Task: estimate the r2SCAN result for anti-CdI2-type tantalum hemicarbide.
Answer: volumetric mass density 14.97 g/cm³, energy above the lowest-energy combination of other phases -108 meV per atom and DOS at EF 0.21 per eV per atom
Measurements on Ta2C (P-3m1) find a density of 15.1 g/cm³ (298 K).

Task: estimate the r2SCAN+rVV10 result for a (131)-oriented Pb₆Se₅ surface in C2/m, #12.
Answer: surface energy 0.29 J m⁻²

Q: What does Boltzmann equation in r2SCAN+rVV10, with Sr's mass set to 137.3 give for SrCaMgBi₂ in Cmc2₁, #36 (temperature: 300, mass of: Sr, mass: 137.3)?
A: The κl,avg (300 K, BTE, r2SCAN, mass of one element modified) is 1.54 W/(m K), the maximum directional κL at room temperature from the r2SCAN phonon Boltzmann transport equation with one element's mass modified is 2.15 W/(m K), the r2SCAN BTE phonon thermal conductivity κph in the direction of poorest heat conduction at room temperature, with one element assigned a different mass is 1.00 W/(m K), the r2SCAN-BTE phonon thermal conductivity anisotropy factor (highest/lowest direction) at room temperature after changing the atomic mass of one element is 2.16, the orientationally averaged lattice thermal conductivity κl at room temperature with monoisotopic elements and mass substitution on one species (Peierls–Boltzmann equation, r2SCAN) is 1.57 W/(m K) and the average frequency-normalised phonon broadening at room temperature from Boltzmann transport in r2SCAN with a modified mass for one element is 1.79 %.

Task: estimate the r2SCAN result for Cu2SnSe2S in Cc.
Answer: formation energy -0.37 eV per atom

Task: estimate the r2SCAN result for Cu₈Be in I4/mmm, #139.
Answer: volumetric mass density 8.66 g/cm³, energy above the lowest-energy combination of other phases 7 meV per atom, cohesive energy (E_coh) 3.90 eV per atom and DOS at EF 0.28 per eV per atom

Task: estimate the HSE06 result for nickel oxide (NiO) in Fm3̄m, #225 (temperature: 300) (remark: without scattering by spins).
Answer: lattice contribution to the thermal conductivity at room temperature, maximum over all directions (Boltzmann transport, HSE06) 39.92 W/(m K), directionally averaged lattice thermal conductivity κL of the isotopically pure crystal at room temperature from the HSE06 phonon BTE 41.33 W/(m K), κph(300 K) along a from HSE06 Boltzmann transport calculations 39.92 W/(m K), HSE06-BTE κl ∥ b at room temperature 39.92 W/(m K) and κL,c (300 K, BTE, HSE06) 39.92 W/(m K)
Experiment gives NiO (Fm-3m) a thermal conductivity of 30 W/(m K) (300 K) and a thermal conductivity of 20 W/(m K) (ceramic, 300 K, 11.5% porosity).

Q: What does r2SCAN give for a (101̄4)-oriented HfZrCN surface in R3m, #160?
A: The surface energy is 1.67 J m⁻².

Q: What does r2SCAN+rVV10 give for Hg2SnS4 in I-42m?
A: The volumetric mass density is 5.94 g/cm³, the energy above the lowest-energy combination of other phases is 62 meV per atom and the cohesive energy (E_coh) is 2.76 eV per atom.

Q: What does ensemble Monte Carlo (on r2SCAN's valleys corrected by HSE06) give for CuAu-I ordered In₀.₅Ga₀.₅As in P4̄m2, #115?
A: The (v_peak − vd(2E_peak))/v_peak for electrons is 28 %, the maximum electron drift velocity is 2.82 10⁷ cm/s, the electric field to reach 90% of the maximum electron drift velocity is 2.1 kV/cm, the MC-simulated electron mobility μn along the applied field is 19000 cm²/(V s), the electron peak-velocity field is 3.0 kV/cm and the average electron velocity over the first 50 nm at 100 kV/cm is 7.00 10⁷ cm/s.

Task: estimate the HSE06 result for ZnGa₃ON₃ in P1, #1.
Answer: computed direct gap Eg^dir 2.61 eV, volumetric mass density 5.98 g/cm³ and energy above the lowest-energy combination of other phases 33 meV per atom

Q: What does HSE06 give for SrSnI₄ in C2/m, #12?
A: The atomic volume is 48.8 Å^3/atom.

Task: estimate the r2SCAN result for a (210)-oriented ScZr₂Ga₂ surface in P4/mbm, #127.
Answer: surface energy 1.81 J m⁻²

Task: estimate the the Boltzmann equation for a metal (r2SCAN, scaled by Ziman's formula, with PBEsol's spin-orbit correction) result for tungsten aluminum boride MAB phase.
Answer: phonon contribution to the resistivity at 77 K from Ziman's formula with the r2SCAN functional and any spin-orbit coupling (SOC) correction 2.96 μΩ·cm

Task: estimate the r2SCAN+rVV10 result for CuGa2AsTe2 in I-4m2.
Answer: r2SCAN-BTE phonon thermal conductivity at room temperature, maximised over all directions 16.02 W/(m K)

Task: estimate the DD-r2SCANH with spin-orbit coupling result for NaPtGaO₄ in Imma, #74.
Answer: excess of the smallest direct bandgap over the fundamental bandgap at the DD-r2SCANH level 0.00 eV

Task: estimate the r2SCAN result for Sr₃In₃Ga₂ in Cmcm, #63.
Answer: total magnetic moment per atom 0.00 μB/atom

Q: What does r2SCAN+U give for AgVTeO₆ in P3̄1c, #163?
A: The atomic volume is 12.6 Å^3/atom.

Task: estimate the r2SCAN+U result for lithium manganese arsenate (LiMnAsO₄) in Pnma, #62.
Answer: total magnetic moment per atom 0.00 μB/atom

Q: What does HSE06 give for Al₂Se₂S in Imm2, #44?
A: The computed band gap is 3.26 eV.

Task: estimate the r2SCAN result for Ta₃CoAl₂C in Fd3̄m, #227.
Answer: formation energy -0.60 eV per atom

Q: What does an optimally tuned hybrid (PBE-based) give for wurtz-kesterite copper zinc silicon sulfide?
A: The optimally tuned αSR is 25.8 % and the spatial spread of the Wannier orbital on which the hybrid functional is tuned is 3.83 Å².

Task: estimate the Boltzmann equation in the hybrid HSE06 result for NaInSn₂ in P2₁2₁2₁, #19.
Answer: relative coherence contribution to the lattice thermal conductivity at room temperature (BTE, HSE06) 14.97 %, ratio of maximum to minimum directional lattice thermal conductivity at room temperature from the Boltzmann transport equation with HSE06 1.39, κL along the lowest-κ direction at room temperature (HSE06, BTE) 0.77 W/(m K), average phonon broadening relative to mode frequency at room temperature from the BTE with the HSE06 hybrid functional 4.08 % and κl,avg (HSE06, T = 300 K) 0.895 W/(m K)

Q: What does r2SCAN give for orthorhombic zirconium(IV) nitride?
A: The formation energy is -1.81 eV per atom.

Q: What does r2SCAN give for a (100)-oriented FeSi-type osmium monosilicide surface?
A: The surface energy is 2.41 J m⁻².